Q: What does DFT (r2SCAN) give for TaNbGaC (No. 6)?
A: The density of states within about 0.2 eV of the Fermi level is 0.335 states/eV per atom.

Q: What does DFT-PBEsol give for HfPt6Ag (No. 65) (P4/mmm order)?
A: The density of states within about 0.4 eV of the Fermi level is 0.777 states/eV per atom.

Q: What does mBEEF give for LuAlTa2N4O2 (No. 42)?
A: The onset of strong absorption (10 per μm) is 2.223 eV, the reflectance at 589 nm is 29.02 %, the refractive index at 589 nm is 3.279, the extinction coefficient at 589 nm is 0.410, the refractive index at 193 nm is 1.997 and the extinction coefficient at 193 nm is 1.508.

Q: What does DFT-PBEsol give for CrRuP (No. 62) (+2.4% biaxial strain in the (001) plane)?
A: The volume is 13.1 Å³/atom.

Task: estimate the SOGGA result for BaCaPt (P4/nmm).
Answer: bulk modulus 38 GPa

Task: estimate the PBEsol+DMFT result for nickel ditelluride (No. 166).
Answer: largest lasting moment of a d shell in the paramagnet 0.086 μB, largest instantaneous moment of a d shell 1.013 μB and mass enhancement of the quasiparticles 1.146

Q: What does HSEsol give for W2SSe2Te (No. 156) (+1.6% biaxial strain in the (0001) plane)?
A: The calculated band gap is 0.75 eV.

Q: What does HSE06+BSE give for NaMg2AlSeS3 (No. 8)?
A: The refractive index at 589 nm with excitons is 2.301.

Q: What does DFT (r2SCAN) give for HfWSiGe (P21/m) (on the lattice of HfTiSiGe)?
A: The density of states within about 0.2 eV of the Fermi level is 0.447 states/eV per atom.

Task: estimate the TM result for SnIr3O8 (Immm).
Answer: calculated band gap 0.00 eV

Q: What does DFT-PBEsol give for A15 V3Au (No. 223) (+2% uniaxial strain along [110])?
A: The volume is 13.9 Å³/atom.
Measurements on unstrained V3Au (Pm-3m) find a volume of 15.57 Å³/atom (diffraction).

Task: estimate the HSE12s+SOC result for In7Te (No. 225).
Answer: calculated band gap 0.00 eV

Task: estimate the rev-vdW-DF2 result for NbPt2SSe5 (No. 156) (at 2 GPa).
Answer: volume 20.2 Å³/atom

Q: What does AM05 give for rock-salt gallium telluride?
A: The density of states within about 0.2 eV of the Fermi level is 0.384 states/eV per atom and the mean Fermi velocity is 11.83 10⁵ m/s.

Q: What does SevenNet-l3i5 (machine-learned potential) give for potassium hexachlorotantalate(IV) (No. 225) (-1% biaxial strain in the (110) plane)?
A: The volume is 29.2 Å³/atom.
As measured, unstrained K2TaCl6 (Fm-3m) has a volume of 27.72 Å³/atom (293 K, diffraction).

Task: estimate the PET-OMat-S (machine-learned potential) result for Sr2MgNbO6 (No. 12) (-1.5% biaxial strain in the (001) plane).
Answer: energy relative to the unstrained cell 3.797 meV/atom and mean in-plane stress, positive in tension -3.038 GPa

Q: What does r2SCAN+D3(BJ) give for C2H7N3S2 (No. 2) (remark: doubtful: two programs disagree under rVV10)?
A: The hole mass (harmonic mean over directions) is 3.960 m_e.

Q: What does DD-r2SCANH give for Ruddlesden–Popper Li2SrNb2O7 (No. 139)?
A: The calculated smallest direct gap is 4.111 eV.

Q: What does DFT (r2SCAN) give for Cd2SnGeP4 (No. 42) (remark: doubtful: it includes the strain energy of another functional's geometry)?
A: The energy relative to the I-4 order is 42.24 meV/atom.

Task: estimate the MACE-MPA-0 (machine-learned potential) result for CuIrAl10 (No. 47) (+2.25% shear strain between [010] and [001]).
Answer: energy relative to the unstrained cell 0.633 meV/atom and shear stress 0.581 GPa

Task: estimate the GW (G0W0 from PBEsol) result for rock-salt vanadium nitride (No. 225) (at 8 GPa).
Answer: density of states within about 0.2 eV of the Fermi level 0.824 states/eV per atom and mean Fermi velocity 4.465 10⁵ m/s

Q: What does hybrid DFT (HSE06) give for MgLu2B6 (No. 191) (P6/mmm order with 33% unlike pairs) (remark: doubtful: it includes the strain energy of another functional's geometry)?
A: The formation energy is -0.50 eV/atom.

Q: What does PET-OMAD-S (machine-learned potential) give for Cs2ScI5 (No. 123)?
A: The lowest optical phonon at the zone centre (negative if imaginary) is 17.62 cm⁻¹.

Q: What does DFT-PBEsol give for VNi2Ga (No. 123)?
A: The elastic constant C13 is 180.1 GPa, the elastic constant C33 is 246.8 GPa, the elastic constant C44 is 127.7 GPa, the Poisson's ratio (Hill average) is 0.332, the longitudinal speed of sound in a polycrystal is 5.953 km/s and the transverse speed of sound in a polycrystal is 2.988 km/s.

Q: What does MS2 give for AuAlGeSe4 (No. 82) (on the lattice of AuAlSiSe4)?
A: The hole mass (harmonic mean over directions) is 0.297 m_e.

Q: What does r2SCAN+D3(BJ) give for CrSeSO8 (No. 8)?
A: The volume is 13.0 Å³/atom.

Q: What does DFT (LDA) give for zirconium ditelluride (No. 166)?
A: The elastic constant C13 is 16.61 GPa, the elastic constant C33 is 46.82 GPa, the elastic constant C44 is 5.63 GPa and the Poisson's ratio (Hill average) is 0.310.

Q: What does PBEsol+D3(BJ) give for Cu2CdIn2Se5 (Cm)?
A: The calculated band gap is 0.00 eV.

Task: estimate the hybrid DFT (HSE06) result for HfTaO4 (No. 129).
Answer: calculated band gap 0.00 eV

Q: What does DFT-PBEsol give for AgIn3As2Te2 (No. 115)?
A: The shear modulus (Hill average) is 18.79 GPa, the Young's modulus (Hill average) is 50.18 GPa, the elastic constant C11 is 79.37 GPa, the elastic constant C12 is 29.97 GPa, the elastic constant C13 is 42.47 GPa and the elastic constant C33 is 68.32 GPa.

Task: estimate the DFT (r2SCAN) result for Nb4W5 (No. 164).
Answer: density of states within about 0.2 eV of the Fermi level 0.544 states/eV per atom, shear modulus (Hill average) 92.42 GPa, Young's modulus (Hill average) 246.7 GPa, elastic constant C11 366.8 GPa, elastic constant C12 194.2 GPa and elastic constant C13 189.7 GPa

Q: What does r2SCANh give for hexagonal delafossite YCuO2 (-1.5% biaxial strain in the (0001) plane)?
A: The calculated band gap is 3.78 eV.
Measurements on unstrained YCuO2 (phase not stated) find an optical gap of 3.5 eV.